GaB3P4 [No. 215] by PET-OMat-S (machine-learned potential) (remark: without LO-TO splitting) -> highest Γ-point phonon frequency 697 1/cm
PbGeCO [No. 156] by rev-vdW-DF2 (remark: without LO-TO splitting) -> highest Γ-point phonon frequency 661 1/cm
PbGe [No. 216] by CHGNet 0.3.0 (machine-learned potential) (remark: without LO-TO splitting) -> highest Γ-point phonon frequency 162 1/cm
ZnCuO2 [No. 123] by MACE-MPA-0 (machine-learned potential) (remark: without LO-TO splitting) -> highest Γ-point phonon frequency 379 1/cm
TiMoAlC [No. 164] by PET-OMat-S (machine-learned potential) (remark: without LO-TO splitting) -> highest Γ-point phonon frequency 655 1/cm
LiH [Fm-3m] by PBEsol (remark: without LO-TO splitting) -> highest Γ-point phonon frequency 622 1/cm; vs measured: highest zone-centre phonon 590.4 cm⁻¹ (zone-centre TO phonon)
SnGe2Si3N8 [No. 6], (010) in-plane biaxial strain of -1.2% by PBE (remark: without LO-TO splitting) -> highest Γ-point phonon frequency 1000 1/cm
Cd2SeTe [No. 115], under biaxial strain of +3% in the (001) plane, other dimensions fixed by PBEsol (remark: without LO-TO splitting) -> highest Γ-point phonon frequency 148 1/cm
Ca2RuSnO6 [P4/mmm] by SevenNet-l3i5 (machine-learned potential) (remark: without LO-TO splitting) -> highest Γ-point phonon frequency 783 1/cm
cubic SrTiO3, uniaxial [111] strain of +1.5% by LDA (remark: without LO-TO splitting) -> highest Γ-point phonon frequency 558 1/cm; vs measured: unstrained SrTiO3 (cubic perovskite, Pm-3m): highest zone-centre phonon 546.1 cm⁻¹ (single crystal, 300 K, FTIR reflectivity)
SiTi [No. 225], (001) in-plane biaxial strain of -0.5% by PBE (remark: without LO-TO splitting) -> highest Γ-point phonon frequency 403 1/cm
SiO2 [P6522], -0.75% uniaxial strain along [0001] by PBEsol (remark: without LO-TO splitting) -> highest Γ-point phonon frequency 1242 1/cm; vs measured: unstrained SiO2 (P42/mnm): highest zone-centre phonon 966.2 cm⁻¹ (Raman)
CdZnO2 [R3m], -1% biaxial strain in the (0001) plane by PBE (remark: without LO-TO splitting) -> highest Γ-point phonon frequency 522 1/cm
LaLuAl2O6 [P-3m1] by MACE-MPA-0 (machine-learned potential) (remark: without LO-TO splitting) -> highest Γ-point phonon frequency 831 1/cm
ZrS2, sheet, -0.75% biaxial strain in its plane by GFN1-xTB (tight binding) (remark: without LO-TO splitting) -> highest Γ-point phonon frequency 290 1/cm
Sb2S3, sheet by PET-OMAD-S (machine-learned potential) (remark: without LO-TO splitting) -> highest Γ-point phonon frequency 298 1/cm